ordered GeTe0.5S0.5 (100) surface [P21/m] / r²SCAN / IP 4.69 eV
AlCo4Fe (10-10) surface [P3m1] / r²SCAN / surface energy 2.55 J/m2
Ir2LuSi [I41/amd] / r²SCAN / average vacancy-set energy 1.91 eV
GaAlO3 [R32] / HSE / calculated smallest direct gap 6.24 eV; vs measured: GaAlO3 (alloy, R-3c): band gap = 6.45 eV (film, XPS energy-loss onset)
Pb2Mg(BO3)2 [C2/m], neutral O vacancy, O-rich / r²SCAN / formation enthalpy 5.44 eV
Ti5Hg3 [P4/mmm] / r²SCAN / average volume per atom 18.2 Å^3/atom
F48Ge7Pb8V [P-1] / r²SCAN / calculated density 5.73 g/cm3 / energy relative to competing phases 5 meV per atom / cohesion energy 4.22 eV/atom
AlVZr [Amm2] / r²SCAN / G 68 GPa / modulus of elasticity 170 GPa
ZrPt2Cu [P4/mmm] / r²SCAN / heat of formation -0.74 eV/atom
AlCd2CuTe4 [Pmn21] / HSE06+D3 / calculated band gap 2.05 eV
FeMgO4Si olivine / r2SCAN+U / E_f(V_O) at the surface 5.57 eV
Li2MgS4Sn [Pmn21] / r2SCAN+rVV10 / bulk elastic modulus 42 GPa
Cu4S4Ti (001) surface [I-42m] / RPBE / E_ads of CO (RPBE) -0.40 eV
Ag4InLi4 [P-3m1] / r²SCAN / magnetic moment 0.00 μB/atom
IrRu2 (010) surface [Cmcm] / r2SCAN+rVV10 / work function 4.90 eV
ScHf2Sn [Cmcm] / r²SCAN / particle elongation (Gibbs–Wulff construction) 1.01 / flatness of the Wulff polyhedron 1.79 / percentage of total facet area from the dominant form in the equilibrium morphology 45 % / ⟨γ⟩_Wulff 1.28 J/m2 / ΔE_f (5 nm particle) -0.178 eV/atom / ECS sphericity 0.86
AgAl2CuO4 [P-6m2] / r²SCAN / heat of formation -2.23 eV/atom
AsPt3Tl (201) surface [P4/nmm] / r2SCAN+rVV10 / surface energy 0.90 J/m2
Pb4ZnTiNb2O12 [Pma2], no spin / r²SCAN / average volume per atom 13.6 Å^3/atom
AsHf2Zr [P42/n] / r²SCAN / G 69 GPa / modulus of elasticity 176 GPa
Ag4AuZn4 (301) surface [I4/mmm] / RPBE (remark: relaxed again to a c axis 9% longer than its try's) / E_ads(H) from RPBE 0.33 eV / E_ads of OH (RPBE) 0.03 eV / RPBE ΔΔE_ads (H − OH) 0.30 eV
AgSSb [Pnma] / HSE06 (on a learned potential's structures, which DFT didn't relax again where its forces were small, with any size correction from that potential's own relaxations, and in HSE06's lattice) / E_m(V_Ag) for 3D percolation (HSE06) 1.073 eV
LiSeTl [P4/nmm], hydrogen in an interstitial position / r2SCAN+rVV10, against HSE06's band edges / depth of the deepest CTL from the closest band edge 0.27 eV / donor ionisation energy (E_C − E_D) 0.27 eV / acceptor transition level relative to the valence band maximum 0.93 eV / E_f(H_i⁺, E_F = E_VBM) 0.66 eV
INdO5 [C2/c], chlorine-for-oxygen substitution / r2SCAN, against HSE06's band edges (remark: 4f levels left out) / donor ionisation energy (E_C − E_D) 1.19 eV / acceptor transition level relative to the valence band maximum 1.87 eV / depth of the deepest CTL from the closest band edge 1.19 eV